Experimentally, TeO2 (alpha-TeO2 (paratellurite), P41212) has a smallest direct gap of 3.79 eV (powder, diffuse reflectance spectroscopy). Within DFT-HSE06, TeO2 (Pnma) is found to have a computed lowest direct bandgap of 4.40 eV. Pd2HfO6 (P-3m1) was studied in DFT-r2SCAN, where its computed lowest direct bandgap equals 1.94 eV. Within DFT-HSE06, Li2Be4In5Al5Si8N24 (P1) is found to have a computed lowest direct bandgap of 4.59 eV and a ρ_calc of 4.45 g cm⁻³. GeSi (R-3m) was studied in DFT-HSE06, where its computed lowest direct bandgap equals 1.60 eV. MgMo2N4 (P63/mmc) was studied in DFT-r2SCAN, where its computed lowest direct bandgap equals 1.59 eV. Tl2TeO6 (P2/c) was studied in DFT-HSE06, where its computed lowest direct bandgap equals 1.14 eV. CsNi4As7 (R-3) was studied in DFT-HSE06, where its computed lowest direct bandgap equals 1.68 eV and its computed E_gap with SO coupling equals 1.67 eV. Within r2SCANh, MgB2C2 (Pnnm) is found to have a computed lowest direct bandgap of 2.64 eV, a ρ_calc of 2.54 g cm⁻³ and a decomposition energy ΔEd (compound minus competing phases) of -126 meV atom⁻¹. Within DFT-HSE06, Ag11Mg11Fe3AlO3F39 (R3) is found to have a computed lowest direct bandgap of 2.57 eV. Within r2SCAN+rVV10, NbO(SeO3)F (Pca21) is found to have a computed lowest direct bandgap of 3.63 eV. Ca4V3O7 (R-3m) was studied in r2SCAN+U, where its computed lowest direct bandgap equals 2.16 eV. Within DFT-HSE06, Li2C2O4·10H2O (P-1) is found to have a computed lowest direct bandgap of 5.33 eV. Ba2(AsO4)F (Pbcm) was studied in r2SCAN+rVV10, where its computed lowest direct bandgap equals 5.04 eV. In experiments on TlFeTe2 (phase not stated), the band gap is 0.42 eV (electrical conductivity vs temperature). Within DFT-HSE06, TlFeTe2 (I-4m2) is found to have a computed lowest direct bandgap of 0.95 eV and a computed E_gap with SO coupling of 0.59 eV. La2Fe3O7 (P21) was studied in DFT-HSE06, where its computed lowest direct bandgap equals 2.50 eV. In experiments on CuFeS2 (I-42d), the smallest direct gap is 0.76 eV (film, spectroscopic ellipsometry). chalcopyrite CuFeS2 was studied in DFT-r2SCAN, where its computed lowest direct bandgap equals 0.72 eV. Cs9(CN)2I7 (P2/m) was studied in DFT-HSE06, where its computed lowest direct bandgap equals 4.97 eV. SrSmCrRuO6 (P21) was studied in DFT-HSE06 (remark: 4f levels left out), where its computed lowest direct bandgap equals 1.37 eV. ReSi18(NH)9(NH2)N20 (P1) was studied in DFT-HSE06, where its computed lowest direct bandgap equals 2.81 eV. CaBi2TeSe3 (P3m1) was studied in DFT-r2SCAN, where its computed lowest direct bandgap equals 0.31 eV. LaHfSbO6 (C2) was studied in r2SCAN+rVV10, where its computed lowest direct bandgap equals 4.05 eV. Within DFT-HSE06, K8SrCaW4ReO20(AsO4) (P1) (spin-unpolarized) is found to have a computed lowest direct bandgap of 4.01 eV and a ρ_calc of 3.89 g cm⁻³. When Ba2BiNbO6 (double perovskite, R-3) is measured, the smallest direct gap is 3.24 eV (film, UV-vis transmission and reflection). Ba2BiNbO6 (Fm-3m) was studied in DFT-HSE06, where its computed lowest direct bandgap equals 3.24 eV. RuV2O7 (C2/c) was studied in r2SCAN+rVV10, where its computed lowest direct bandgap equals 0.29 eV. Zn6Mn2As2Te5 (P42/nmc) was studied in DFT-HSE06, where its computed lowest direct bandgap equals 1.73 eV and its computed E_gap with SO coupling equals 1.62 eV. Within DFT-r2SCAN, Zn2In2NbN5 (Pna21) is found to have a computed lowest direct bandgap of 1.77 eV. NaCuMn3Se4 (P-43m) was studied in DFT-HSE06, where its computed lowest direct bandgap equals 2.82 eV. Within r2SCAN+U, Co2GaF7 (P21/c) is found to have a computed lowest direct bandgap of 3.59 eV. Ba2GaSi2O7Cl (P4bm) was studied in DFT-HSE06, where its computed lowest direct bandgap equals 6.11 eV, its ρ_calc equals 4.65 g cm⁻³ and its decomposition energy ΔEd (compound minus competing phases) equals 52 meV atom⁻¹. Ca3HfO5 (P-1) was studied in DFT-r2SCAN, where its computed lowest direct bandgap equals 4.10 eV. Within r2SCAN+U, Ge3MoO6 (P312) is found to have a computed lowest direct bandgap of 2.32 eV. CdZn2Be2Te5 (C2) was studied in r2SCAN+rVV10, where its computed lowest direct bandgap equals 2.47 eV.